DFT results

Calculations on Li2TaBiO6 [R3, No. 146] with DD-RSH-CAM yield an absorption edge at α = 10 μm⁻¹ of 4.316 eV, an optical reflectance for 589 nm light of 13.76 %, a n at 589 nm of 2.179, an imaginary refractive index (589 nm) of 0.000, a n at 193 nm of 1.919 and an imaginary refractive index (193 nm) of 0.562.
Calculations on C6H6O7 [P212121, No. 19] (at 2 GPa) with PET-MAD-S 1.6+D3(BJ) (machine-learned potential) yield a volume per atom of 8.5 Å³ per atom. Experiment gives C6H6O7 (P212121) at ambient pressure a volume of 9.64 Å³/atom (292 K, diffraction).
Calculations on SrCu3Al2 [P6/mmm, No. 191] with r2SCAN+SOC yield an enthalpy of formation of -0.21 eV/atom.
Calculations on Na3Mn2BiO6 [C2/m, No. 12] (at 5 GPa) with DFT (PBEsol) yield a volume per atom of 11.6 Å³ per atom.
With rSCAN, we obtain for cobalt(II) sulfide [P63/mmc, No. 194] (remark: doubtful: it includes the strain energy of another functional's geometry) an enthalpy of formation of -0.12 eV/atom. Experiment gives CoS (α) a formation enthalpy of -19.3 kcal/mol, or -0.418 eV/atom (298 K, precipitated).
With r2SCAN+rVV10, we obtain for NbAlCo [P63/mmc, No. 194] a density of states within about 0.2 eV of the Fermi energy of 0.443 states/eV per atom.
Calculations on AgCd2GaSe4 [Cm, No. 8] (+2% biaxial strain in the (010) plane) with r2SCAN meta-GGA yield an E_strain of 4.711 meV per atom and an average in-plane stress (tensile positive) of 1.498 GPa.
Calculations on HfZrMo2O10 [P-1] with HSE06 hybrid DFT yield an enthalpy of formation of -2.58 eV/atom.